| Formula | Symmetry | System | Functional | V/N [Å^3/atom] | observed |
|---|---|---|---|---|---|
| GeBi2S2Te2 | Imm2 | at 1.5 GPa | DFT (PBE) | 29.6 | - |
| K3SbCl6 | Fm-3m, cubic | - | DFT (LDA) | 31.0 | - |
| NbTiC | R3m, rhombohedral | - | DFT (PBEsol) | 13.3 | - |
| AgYOS | I-4m2, tetragonal | at 2 GPa | PET-MAD-S 1.6 (machine-learned potential) | 17.6 | - |
| face-centered cubic palladium | - | +0.5% uniaxial strain along [111] | MEAM (force field) | 14.7 | unstrained Pd (Fm-3m): volume 14.75 Å³/atom (diffraction) |
| ZrNbC2 | R-3m | - | PET-MAD-S 1.6 (machine-learned potential) | 12.0 | - |
| In3Ru | P4_2/mnm, tetragonal | - | DFT (PBE) | 22.9 | - |
| FeZr2Se2S2 | Cm, monoclinic | - | DFT (PBE) | 21.4 | - |
| dihafnium sulfide | P6_3/mmc, hexagonal | -0.5% biaxial strain in the (11-20) plane | PET-OMat-S (machine-learned potential) | 19.4 | - |
| Al2In2S5O | C2, monoclinic | -2% uniaxial strain along [100] | PET-OMAD-S+D3(BJ) (machine-learned potential) | 17.2 | - |
| NiCo3Si8 | Cmmm, orthorhombic | - | DFT (r2SCAN) | 12.6 | - |
| silica | P6_322, hexagonal | +1.2% biaxial strain in the (10-10) plane | SevenNet-0+D3(BJ) (machine-learned potential) | 16.0 | unstrained SiO2 (P3221): volume 12.58 Å³/atom (298 K, diffraction) |